First-principles data

crystal & symmetry & case & method & remark & result & lab value \\
\hline
CdHgSSe & #156 & (11-20) surface plane, 6.4 Å film & r2SCAN & - & ionization energy 6.1 eV & - \\
NbAlMo & #156 & (11-20) surface plane, 11.3 Å film & PBEsol & - & surface energy 2.4 J/m2 & - \\
PtS2 & #164 & 2D form, 3 layers & HSEsol & - & electron affinity 4.8 eV & - \\
ordered Ge0.5Si3.5C & #8 & - & PET-OMAD-S (machine-learned potential) & - & bulk modulus 116 GPa & - \\
Zr4CN3 & #12 & (010) surface plane, 6.5 Å film & PBE & - & density of states within about 0.2 eV of the Fermi level 0.459 states/eV per atom & - \\
Sn2SiGe3 & #8 & (010) surface plane, 6.3 Å film, hydrogen-capped & PBEsol+D3(BJ) & doubtful: it includes the strain energy of another functional's geometry & surface energy relative to the bulk and H2 molecules 0.547 J/m² & - \\
monoclinic InGaO3 & - & (100) surface plane, 6.5 Å film & HSE06@PBE & - & ionization energy 8.1 eV & - \\
GeSb2Se2Te2 & R3m & Bi substituting for Sb (site 2 of 2), 1 in 8 & rev-vdW-DF2 & - & substitution energy -0.2 eV & - \\
PtNi3 & - & (111) film, about 8 Å thick, with Ge for the outermost Pt & r2SCAN & - & net magnetic moment 0.5 μB/atom & - \\
YScInN3 & #10 & - & LDA & - & volume 12 Å³/atom & - \\
high-temperature clinoenstatite (MgSiO3) & #15 & (001) surface plane, 7.4 Å film & HSE06@PBE & - & electron affinity 2.4 eV & - \\
delta′-NbN & P63/mmc & (11-20) surface, 5.9 Å film & PBE & - & work function 3.5 eV & NbN (phase not stated): work function 3.92 eV \\
GaAl2As3 & - & (100) film, about 8 Å thick ({110} on the underlying cubic axes) & revPBE & - & calculated smallest direct gap 1.610 eV & - \\
orthorhombic PdSe2 & Pbca & (100) surface, 9.5 Å film & r2SCAN & - & work function 5.0 eV & PdSe2 (puckered pentagonal layered, Pbca): work function 4.88 eV (film, 20 layers, Kelvin probe force microscopy) \\
ordered Zr0.5Ti0.5Si & #26 & - & PBE & - & lattice constant a 3.729 Å; lattice constant b 5.179 Å; lattice constant c 6.810 Å; density 4.930 g/cm³; mean distance to the nearest neighbour 2.550 Å; shortest distance between two atoms 2.440 Å & - \\
4H-Ge & - & neutral interstitial Li atom, 32-atom cell & PBE & - & largest shift of a host atom 0.062 Å & - \\
MgCdSn2O6 & #146 & - & PBEsol & - & volume 12 Å³/atom & - \\
IrCu & P4/mmm & (110) surface, 15.0 Å film & r2SCAN & - & work function 5.2 eV & - \\
ordered KI0.75Cl0.25 & #221 & Se dopant on a Cl site, 1 in 4 & PBE & - & net spin moment of the cell 1 μB; largest spin moment on one atom 0.490 μB & - \\
Cu3Au-type MnPt3 & - & (111) surface plane, 8.9 Å film & PW91 & - & work function 5.2 eV & - \\
ordered GeS0.5Se0.5 & #26 & 2D form, 2 layers & rev-vdW-DF2 & doubtful & ionization energy 4.8 eV & GeS0.5Se0.5 (alloy, Pnma): ionisation energy 5.6 eV (XPS) \\
NiSi2 & - & (111) surface slab, about 9 Å thick, with Mo for the outermost Si & LDA & - & density of states within about 0.2 eV of the Fermi level 1.105 states/eV per atom; spin polarisation near the Fermi level 14.36 %; largest spin moment on one atom 0.908 μB & - \\
InAlO3 & #155 & neutral O monovacancy (next to 2 Al), 40-atom cell & PBEsol & - & calculated widest gap near the Fermi level 1.507 eV; calculated gap between filled and empty levels 1.507 eV & - \\
PtGa2 & #139 & Ge dopant on a Ga site, under -0.8% of biaxial strain in the (001) plane, 1 in 16 & r2SCAN & - & density of states within about 0.4 eV of the Fermi level 0.386 states/eV per atom & - \\